Computed values

We ran r²SCAN on In4Al4NAs7 (space group R3m) (at 2 GPa) and found that its atomic volume is 23.2 A^3/atom.

When alpha-GeTe (space group No. 160) (+1% [1-100] uniaxial strain) is calculated with MACE-MPA-0 (machine-learned potential), the atomic volume is 28.7 A^3/atom. When unstrained GeTe (Fm-3m) is measured, the volume is 27.16 Å³/atom (diffraction).

We ran PBEsol on TiMnPt$_2$ (space group No. 139) and found that its atomic volume is 14.4 A^3/atom.

When HfNi$_2$Si$_2$ (space group No. 139) is calculated with N12, the atomic volume is 13.2 A^3/atom.

We ran PBEsol on YAlF6 (space group Fm-3m) (+1.5% biaxial strain in the (001) plane) and found that its atomic volume is 16.1 A^3/atom.

We ran PET-OMat-S (machine-learned potential) on AlB$_2$N$_3$ (space group No. 36) (+2% (001) biaxial strain) and found that its atomic volume is 7.5 A^3/atom.

When Zr$_2$TiMnAl$_3$ (space group No. 183) is calculated with PBEsol, the atomic volume is 16.7 A^3/atom.

When YNi$_2$Si$_2$ (space group No. 139) (-1% (110) biaxial strain) is calculated with LDA, the atomic volume is 13.9 A^3/atom. As measured, unstrained YNi2Si2 (I4/mmm) has a volume of 14.97 Å³/atom (diffraction).

We ran PBEsol on Zr$_8$Co$_2$NiPd (space group No. 89) and found that its atomic volume is 18.1 A^3/atom.

We ran HSEsol on tetragonal Fe$_2$B (space group No. 140) and found that its atomic volume is 9.2 A^3/atom. In the lab, Fe2B (I4/mcm) shows a volume of 9.24 Å³/atom (diffraction).

We ran HSE06 on In$_4$S$_2$Te$_3$Se (space group No. 1) (-1% (010) biaxial strain) and found that its atomic volume is 32.8 A^3/atom.

We ran LDA on Li$_4$SrAs$_2$ (space group No. 166) and found that its atomic volume is 18.1 A^3/atom.

When KSc$_2$NbO$_6$ (space group No. 12) is calculated with r²SCAN, the atomic volume is 12.6 A^3/atom.

When Sr3STe2 (space group I4/mmm) is calculated with r²SCAN, the atomic volume is 34.5 A^3/atom.

When TaMoNb$_4$W$_6$ (space group No. 139) is calculated with PBEsol, the atomic volume is 16.3 A^3/atom.

When MgZnSSe (space group No. 25) (under 0.5 GPa pressure) is calculated with r²SCAN, the atomic volume is 22.5 A^3/atom.

When TiGeO$_4$ (space group No. 119) (-2.4% (110) biaxial strain) is calculated with HSE06, the atomic volume is 10.6 A^3/atom.

We ran SevenNet-0+D3(BJ) (machine-learned potential) on Sr6SnPbNF (space group F-43m) and found that its atomic volume is 28.5 A^3/atom.

When gamma′-GaSe (-4.5% (0001) biaxial strain) is calculated with HSE06+D3, the atomic volume is 23.5 A^3/atom. When unstrained GaSe (P63/mmc) is measured, the volume is 24.13 Å³/atom (diffraction).

When PtPd$_2$ (space group No. 164) (+1% (0001) biaxial strain) is calculated with EAM (force field), the atomic volume is 14.8 A^3/atom.

When Hf$_2$Ti$_3$ZrN$_6$ (space group No. 164) is calculated with BEEF-vdW, the atomic volume is 10.8 A^3/atom.

We ran HSE06 on MgZrCo (space group No. 63) (under 6 GPa pressure) and found that its atomic volume is 17.0 A^3/atom.

When SbH (space group No. 11) is calculated with PET-OMat-S+D3(BJ) (machine-learned potential), the atomic volume is 19.6 A^3/atom.

When MgY4Se7 (space group Cm) is calculated with PBEsol, the atomic volume is 24.3 A^3/atom.

When W3Pt6CoCu2 (space group Cmmm) is calculated with r²SCAN, the atomic volume is 14.4 A^3/atom.

When Rb$_3$NbO$_4$ (space group No. 44) is calculated with r²SCAN, the atomic volume is 23.7 A^3/atom.

We ran r2SCAN+rVV10 on Ni$_2$CuAl$_3$ (space group No. 65) (under 10 GPa pressure) and found that its atomic volume is 11.4 A^3/atom.

We ran HSE06 on Rb$_2$Ag$_2$ThO$_4$ (space group No. 12) and found that its atomic volume is 19.9 A^3/atom.

When CrAl (space group No. 221) is calculated with AM05 (remark: not the ground state), the atomic volume is 13.6 A^3/atom.

We ran HSE06 on Pt3Hg2 (space group P-3m1) and found that its atomic volume is 17.1 A^3/atom.

We ran PBEsol on TiMn$_3$Au$_8$ (space group No. 71) (remark: doubtful: it relaxed to a cell whose proportions differ from the given one's by over 8%) and found that its atomic volume is 16.2 A^3/atom.

We ran r²SCAN on HfSi$_2$GeO$_8$ (space group No. 35) (under 1.5 GPa pressure) and found that its atomic volume is 9.3 A^3/atom.